Al$_4$BN$_2$As$_3$ in Cm, No. 8 was studied in SevenNet-0 (machine-learned potential), where its V/N equals 15.4 Å³/atom.
Zn$_6$NiMn in P4/mmm, No. 123 was studied in r²SCAN, where its lattice constant a equals 5.326 Å and its lattice constant c equals 3.715 Å.
Within AK13, a neutral copper-on-phosphorus antisite (Cu$_{\mathrm{P}}$) in Cu$_3$K$_3$P$_2$ in R$\bar{3}$m, No. 166 (32 atoms per supercell) is found to have a calculated widest gap in the density of states around E$_F$ of 0.979 eV and a calculated HOMO-LUMO gap of 0.979 eV.
ilmenite TiNiO$_3$ was studied in HSE06 (remark: not the ground state), where its calculated widest gap in the density of states around E$_F$ equals 3.933 eV, its calculated HOMO-LUMO gap equals 3.933 eV and its maximum local spin moment equals 1.733 μ_B. Measurements on it find an ordered moment of 2.3 μB (for Ni, neutron diffraction).
Within r²SCAN, scandium incorporated on the tungsten sublattice (Sc$_{\mathrm{W}}$) in triclinic WCuO$_4$ (substituted fraction x = 1/4) (remark: not the ground state; doubtful) is found to have a calculated widest gap in the density of states around E$_F$ of 1.265 eV. Experiment gives undoped WCuO4 (triclinic, wolframite-related, P-1) a band gap of 2.3 eV (300 K, optical absorption).
Within LDA, Pt$_2$Co(001) surface in Cmcm, No. 63 (5.7 Å thick) (remark: doubtful: it includes the strain energy of another functional's geometry) is found to have a γ$_{surf}$ of 2.94 J/m².
Within PBEsol, Rh$_3$Cr in Pm$\bar{3}$m, No. 221 is found to have a DOS within ~0.4 eV of E$_F$ of 0.980 states/eV per atom, a spin polarization near the Fermi level of 35.02 % and a maximum local spin moment of 1.665 μ_B.
ScKS$_2$(11$\bar{2}$0) surface in R$\bar{3}$m, No. 166 (7.6 Å thick) was studied in PBEsol, where its ionization energy equals 4.75 eV.